First-principles data

We ran HSE06 on UO2(NO3)2·6H2O (Cmc21, orthorhombic) and found that its calculated minimum direct energy gap is 4.82 eV, its calculated band-gap energy (incl. SOC) is 4.61 eV and its calculated spin-orbit-corrected direct band-gap energy is 4.61 eV.
When CaTiO3 (R-3c) is calculated with r²SCAN, the average Bader volume per Ca atom is 11.6 Å3, the average Bader volume per Ti atom is 6.6 Å3 and the average Bader volume per O atom is 12.6 Å3.
When LiLuSn (P63mc, hexagonal) is calculated with r²SCAN, the calculated band-gap energy is 0.0 eV.
We ran r2SCAN+rVV10 on Ba6Cl3P2Rh (C2/m, monoclinic) and found that its m*_h (12° off [10−1]) is 4.3 m₀, its b-axis hole mass m_h,b is 6.6 m₀ and its m*_h (12° off [101]) is 18 m₀.
We ran r²SCAN on Ga4Ge3Sr2Zn (P-4m2, tetragonal) and found that its interband part of Im ε(ω) at a photon energy of 3 eV is 17 and its interband part of Im ε(ω) at a photon energy of 5 eV is 6.5.
When Ca2O6PuZn (P21/c, monoclinic) is calculated with r2SCAN+U, the net spin moment is 0.0 Bohr magnetons per atom.
When Au2La2Zn15 (R-3m, rhombohedral) is calculated with r²SCAN, the bare conduction-electron plasma energy E_p is 3.71 eV, the smallest principal Drude plasma energy ħω_p is 3.59 eV, the first (lowest) plasmon energy is 12.25 eV, the plasmonic quality factor −ε_1/ε_2 at 633 nm is 0.30, the solar-weighted absorptance of an optically thick sample is 32 % and the T_lum (film thickness 10 nm) is 17 %.
We ran r²SCAN on As2IrSc6 (P-62m, hexagonal) and found that its d_NN(Sc–Ir) is 2.67 angstrom and its d_NN(Sc–As) is 2.82 angstrom.
Experimentally, EuHgS4Sn (Ama2) has a band gap of 2.14 eV (UV-vis-NIR diffuse reflectance). We ran HSE06 on EuHgS4Sn (Ama2, orthorhombic) and found that its calculated band-gap energy is 1.6 eV.
When NbRh4Al5 (P4/mmm) is calculated with r²SCAN, the Nb 4d partial density of states at the Fermi level per eV per Nb atom is 0.73, the Rh 4d partial density of states at the Fermi level per eV per Rh atom is 0.30 and the Al 3p partial density of states at the Fermi level per eV per Al atom is 0.13.
When Cl6Cs2CuI (I4/mmm, tetragonal) is calculated with r2SCAN+rVV10, the average Bader volume per Cs atom is 40.4 Å3, the average Bader volume per Cu atom is 10.3 Å3, the average Bader volume per I atom is 31.5 Å3 and the average Bader volume per Cl atom is 31.0 Å3.
We ran r2SCAN+rVV10 on Rb3Tm3NpS8 (R-3m) and found that its Np site magnetic moment without 4f moments is 2.93 μB.
When S2SeSr6Te3 (C2/m, monoclinic) is calculated with r2SCAN+rVV10 shifted to the HSE06 gap, the zero-frequency electronic refractive index is 2.25, the high-frequency relative permittivity is 5.04, the optical constant n at 589 nm is 2.38, the double refraction at long wavelengths is 0.008, the optical birefringence at 589 nm is 0.001 and the optical absorption edge at 1 μm⁻¹ (direct transitions only) is 3.12 eV.
We ran r2SCAN+rVV10 shifted to the HSE06 gap on BaBr8Ca3 (R-3m, rhombohedral) and found that its optical absorption edge at 1 μm⁻¹ (direct transitions only) is 5.90 eV, its calculated optical absorption onset relative to E_g is 0.41 eV, its optical absorption edge at 10 μm⁻¹ (direct transitions only) is 6.24 eV, its direct optical absorption coefficient α at λ = 589 nm is 0.00 per μm and its ideal solar cell efficiency for a 0.5 μm thick absorber with direct absorption only is 0.0 %.
We ran r²SCAN on Ca2CeHfAs4 (P2/m) and found that its energy above the ground-state hull is 18 meV atom⁻¹, its atomization energy per atom is 4.67 eV atom⁻¹, its ρ_calc is 5.88 g/cm³ and its spin-orbit-corrected formation energy per atom is -1.427 eV atom⁻¹.
We ran r2SCAN with spin–orbit coupling on AsSbSnZn (Cc, monoclinic) and found that its valence-band spin splitting is 38 meV, its valence-band spin-splitting coefficient α is 2.5 eV Å, its spin splitting Δ_CB is 24 meV and its coefficient α of the linear-in-k spin splitting in the conduction band is 3.0 eV Å.
We ran r²SCAN on AsLiMoO6 (Pna21, orthorhombic) and found that its band-gap shift per unit pressure is 32.3 meV/GPa, its calculated band gap volume deformation potential is -2.41 eV, its calculated rate of change of the minimum vertical gap with the natural logarithm of volume is -2.05 eV and its bulk modulus of elasticity is 74.4 GPa.
When Ag2In2SnS6 (C2/m) is calculated with r²SCAN, the bulk modulus B is 39 GPa.
When Th3Tl5 (Cmcm, orthorhombic) is calculated with r²SCAN, the density of states at the Fermi energy is 0.53 per eV per atom.
When CuSi2YZn (I-4m2, tetragonal) is calculated with r²SCAN, the Si 3p electron count per atom (filled states) is 3.4 and the DOS-weighted average of E − E_F over occupied Si 3p states is -4.30 eV.
When C14H17Cl3CuN2O2 (P-1) is calculated with r2SCAN+rVV10, the C 2p electron count per atom (filled states) is 2.7, the mean energy of the filled carbon 2p states measured from the valence band edge is -5.23 eV, the O 2p electron count per atom (filled states) is 4.7, the mean energy of the filled oxygen 2p states measured from the valence band edge is -4.78 eV, the Cl 3p electron count per atom (filled states) is 5.1 and the mean energy of the filled chlorine 3p states measured from the valence band edge is -4.01 eV.
We ran r²SCAN on BaPbO3 (Imma) and found that its band-gap shift per unit pressure is 5.8 meV/GPa, its calculated band gap volume deformation potential is -0.69 eV, its calculated rate of change of the minimum vertical gap with the natural logarithm of volume is -0.69 eV and its bulk modulus of elasticity is 118 GPa.
Experiment gives SrO2 (tetragonal, I4/mmm) a density of 4.78 g/cm³ (298 K). When strontium peroxide (SrO2) (Immm, orthorhombic) is calculated with r²SCAN (remark: elastically unstable), the ρ_calc is 4.35 g/cm³.
We ran r²SCAN on HIrLaSi (P4/nmm, tetragonal) and found that its 450 nm reflectance is 44 %, its 550 nm reflectance is 46 %, its 633 nm reflectance is 40 % and its 650 nm reflectance is 39 %.
When strontium metaborate (SrB2O4) (P21/c, monoclinic) is calculated with r²SCAN, the shear modulus μ is 73.5 GPa, the Young modulus is 182 GPa, the lateral contraction ratio ν is 0.24, the ρ_calc is 4.08 g/cm³, the bulk modulus of elasticity is 112 GPa and the universal anisotropy index A^U is 0.77.
When CaMoP2Ru (I-4m2, tetragonal) is calculated with r²SCAN, the average partial charge on calcium by Bader partitioning is 1.40 e, the average partial charge on molybdenum by Bader partitioning is 0.52 e, the average partial charge on ruthenium by Bader partitioning is -0.36 e and the average partial charge on phosphorus by Bader partitioning is -0.78 e.
We ran r²SCAN on Ag12O7Te (R-3, rhombohedral) and found that its interband part of Im ε(ω) at a photon energy of 0.5 eV is 22, its interband part of Im ε(ω) at a photon energy of 0.75 eV is 9.7, its interband part of Im ε(ω) at a photon energy of 1 eV is 11, its interband part of Im ε(ω) at a photon energy of 1.25 eV is 8.5, its interband part of Im ε(ω) at a photon energy of 1.5 eV is 6.4 and its interband part of Im ε(ω) at a photon energy of 2 eV is 5.8.
When Ir4NiTi5 (P4/mmm, tetragonal) is calculated with r²SCAN, the volume is 15 Å3/atom.
We ran r2SCAN+rVV10 on Sr8N4S (F-43m) and found that its energy above the ground-state hull is 70 meV atom⁻¹, its atomization energy per atom is 3.84 eV atom⁻¹ and its ρ_calc is 3.68 g/cm³.
We ran r2SCAN+rVV10 on C32H24N2O14Rh2 (P-1, triclinic) and found that its N 2p electron count per atom (filled states) is 3.2, its mean energy of the filled nitrogen 2p states measured from the valence band edge is -5.68 eV, its H 1s electron count per atom (filled states) is 0.7, its mean energy of the filled hydrogen 1s states measured from the valence band edge is -6.67 eV, its Rh 4d electron count per atom (filled states) is 7.6 and its mean energy of the filled rhodium 4d states measured from the valence band edge is -1.81 eV.
We ran r²SCAN on ThPd6Hg (P4/mmm) and found that its Th 6d partial density of states at the Fermi level per eV per Th atom is 0.44, its Th 5f partial density of states at the Fermi level per eV per Th atom is 0.077, its Pd 4d partial density of states at the Fermi level per eV per Pd atom is 0.26 and its Hg 5d partial density of states at the Fermi level per eV per Hg atom is 0.048.
When B2RhRuSr (I-4m2, tetragonal) is calculated with r²SCAN, the interband part of Im ε(ω) at a photon energy of 3 eV is 8.4 and the interband part of Im ε(ω) at a photon energy of 5 eV is 8.0.